{"compound": "Na2AuCuSe2", "space_group": "C2/m, no. 12", "method": "r2SCAN", "remark": "doubtful: two programs disagree under PBEsol", "⟨ε∞⟩": 6.706, "n_avg (long-wavelength limit, mean over directions)": 2.590}
{"compound": "KCd2InSe2S2", "space_group": "Fmm2, no. 42", "method": "r2SCAN", "⟨ε∞⟩": 5.411, "n_avg (long-wavelength limit, mean over directions)": 2.326}
{"compound": "InBiSb2O6", "space_group": "Pc, no. 7", "method": "PBEsol", "⟨ε∞⟩": 5.040, "n_avg (long-wavelength limit, mean over directions)": 2.245}
{"compound": "Hg3S2Se", "space_group": "C2/c", "method": "PBEsol", "remark": "doubtful", "⟨ε∞⟩": 9.386, "n_avg (long-wavelength limit, mean over directions)": 3.064}
{"compound": "NaHg2AlS4", "space_group": "I-42m", "method": "PBEsol", "remark": "doubtful", "⟨ε∞⟩": 6.710, "n_avg (long-wavelength limit, mean over directions)": 2.591}
{"compound": "ordered Mg0.4Zn0.6Se0.6Te0.4", "space_group": "Cm, no. 8", "method": "r2SCAN", "⟨ε∞⟩": 5.941, "n_avg (long-wavelength limit, mean over directions)": 2.438}
{"compound": "Rb2K3AgO2Te", "space_group": "Pmm2, no. 25", "method": "AK13", "⟨ε∞⟩": 2.794, "n_avg (long-wavelength limit, mean over directions)": 1.671}
{"compound": "FrCsBr2Cl2", "space_group": "P-1", "method": "PBEsol", "⟨ε∞⟩": 3.332, "n_avg (long-wavelength limit, mean over directions)": 1.825}
{"compound": "LiZnBiF6", "space_group": "P3, no. 143", "method": "AM05", "⟨ε∞⟩": 3.053, "n_avg (long-wavelength limit, mean over directions)": 1.747, "birefringence n∥ − n⊥ relative to the optic axis": 0.011}
{"compound": "Mg2Sn2Se3Te", "space_group": "Cm", "system": "-2% biaxial strain in the (100) plane", "method": "r2SCAN", "remark": "doubtful", "⟨ε∞⟩": 14.86, "n_avg (long-wavelength limit, mean over directions)": 3.854}
{"compound": "Rh2O3(II)-type diindium trioxide", "system": "uniaxial ε_[010] = +1.5%, ε⊥ = 0", "lab value": "unstrained In2O3 (Ia-3): electronic permittivity 3.95; unstrained In2O3 (cubic, Tl2O3 type, Ia-3): refractive index 2.08 (at 589.3 nm)", "method": "PBEsol", "remark": "doubtful", "⟨ε∞⟩": 5.557, "n_avg (long-wavelength limit, mean over directions)": 2.357}
{"compound": "Te2SeSO8", "space_group": "Cm", "system": "+2% biaxial strain in the (010) plane", "method": "HLE16", "⟨ε∞⟩": 3.963, "n_avg (long-wavelength limit, mean over directions)": 1.991}
{"compound": "Mg2Cd2HgTe5", "space_group": "Imm2", "system": "+1.6% biaxial strain in the (100) plane, other dimensions held", "method": "PBEsol", "remark": "doubtful", "⟨ε∞⟩": 8.216, "n_avg (long-wavelength limit, mean over directions)": 2.866}
{"compound": "NaH2N", "space_group": "Pmmn", "method": "r2SCAN+D4", "⟨ε∞⟩": 2.703, "n_avg (long-wavelength limit, mean over directions)": 1.644}
{"compound": "Al4TiO8", "space_group": "C2/m, no. 12", "method": "PBEsol", "⟨ε∞⟩": 3.766, "n_avg (long-wavelength limit, mean over directions)": 1.941}
{"compound": "SrMg2Ti2O7", "space_group": "Imm2, no. 44", "method": "r2SCAN+D3(BJ)", "⟨ε∞⟩": 4.571, "n_avg (long-wavelength limit, mean over directions)": 2.138}
{"compound": "LiBrF4", "space_group": "I-4, no. 82", "method": "r2SCAN+D3(BJ)-ATM", "⟨ε∞⟩": 2.331, "n_avg (long-wavelength limit, mean over directions)": 1.527, "birefringence n∥ − n⊥ relative to the optic axis": -0.273}
{"compound": "ordered K0.5Na0.5MgP", "space_group": "P4mm, no. 99", "method": "r2SCAN+D3(BJ)", "⟨ε∞⟩": 5.678, "n_avg (long-wavelength limit, mean over directions)": 2.383, "birefringence n∥ − n⊥ relative to the optic axis": -0.198}
{"compound": "ordered In0.5Ga1.5S2Te", "space_group": "Cm, no. 8", "method": "r2SCAN", "⟨ε∞⟩": 5.735, "n_avg (long-wavelength limit, mean over directions)": 2.395}
{"compound": "GaBr2I", "space_group": "P63/mmc, no. 194", "system": "biaxial ε∥ = -0.5%, (11-20) plane", "method": "r2SCAN", "⟨ε∞⟩": 4.711, "n_avg (long-wavelength limit, mean over directions)": 2.170}
{"compound": "ordered LiMg0.5Zn0.5As", "space_group": "P-4m2, no. 115", "method": "PBEsol", "remark": "doubtful", "⟨ε∞⟩": 10.02, "n_avg (long-wavelength limit, mean over directions)": 3.166}
{"compound": "CuZn2AlS4", "space_group": "I-42m, no. 121", "method": "r2SCAN", "⟨ε∞⟩": 5.723, "n_avg (long-wavelength limit, mean over directions)": 2.392, "birefringence n∥ − n⊥ relative to the optic axis": -0.010}
{"compound": "Fr2AgGaF6", "space_group": "Fm-3m, no. 225", "method": "r2SCAN", "⟨ε∞⟩": 2.642, "n_avg (long-wavelength limit, mean over directions)": 1.625, "birefringence n∥ − n⊥ relative to the optic axis": 0.000}
{"compound": "CuCNSe", "space_group": "P63mc", "method": "PBEsol", "⟨ε∞⟩": 5.007, "n_avg (long-wavelength limit, mean over directions)": 2.238, "birefringence n∥ − n⊥ relative to the optic axis": 0.451}
{"compound": "MgBe5S2Te4", "space_group": "P3m1, no. 156", "method": "PBEsol", "remark": "doubtful", "⟨ε∞⟩": 6.796, "n_avg (long-wavelength limit, mean over directions)": 2.607}
{"compound": "KBrCl2", "space_group": "P63/mmc, no. 194", "method": "LDA", "⟨ε∞⟩": 2.849, "n_avg (long-wavelength limit, mean over directions)": 1.688, "birefringence n∥ − n⊥ relative to the optic axis": 0.620}
{"compound": "Sr2AuO2Br", "space_group": "R-3m", "system": "on the lattice of Sr2AgO2Br", "method": "SG4", "⟨ε∞⟩": 3.960, "n_avg (long-wavelength limit, mean over directions)": 1.990, "birefringence n∥ − n⊥ relative to the optic axis": -0.007}
{"compound": "α-gallium sesquioxide", "system": "biaxial ε∥ = -3.6%, (10-10) plane", "lab value": "Ga2O3 (R-3c): refractive index 2.01 (film, 269 nm, at 633 nm, spectroscopic ellipsometry); unstrained Ga2O3 (α, corundum, R-3c): electronic permittivity 3.69", "method": "HLE16", "⟨ε∞⟩": 3.596, "n_avg (long-wavelength limit, mean over directions)": 1.896}
{"compound": "BeCu2SiS4", "space_group": "I-42m, no. 121", "method": "EV93", "⟨ε∞⟩": 6.712, "n_avg (long-wavelength limit, mean over directions)": 2.591}
{"compound": "Al6AsN5", "space_group": "P31m", "method": "PBEsol", "⟨ε∞⟩": 5.879, "orientation-averaged phonon thermal conductivity at 300 K [W m⁻¹ K⁻¹]": 44.44, "κ_lat ⊥ c at 300 K [W m⁻¹ K⁻¹]": 42.94, "c-axis component of the lattice thermal conductivity tensor at 300 K [W m⁻¹ K⁻¹]": 47.43, "Tr(κL)/3 at 300 K with zero isotopic mass variance [W m⁻¹ K⁻¹]": 44.45, "n_avg (long-wavelength limit, mean over directions)": 2.425}
{"compound": "BiTeS", "space_group": "P1", "method": "PBEsol", "remark": "doubtful", "⟨ε∞⟩": 19.23, "n_avg (long-wavelength limit, mean over directions)": 4.385}
{"compound": "calcium indium oxide (CaIn2O4)", "space_group": "P21/m, no. 11", "method": "r2SCAN+D4", "⟨ε∞⟩": 3.791, "n_avg (long-wavelength limit, mean over directions)": 1.947}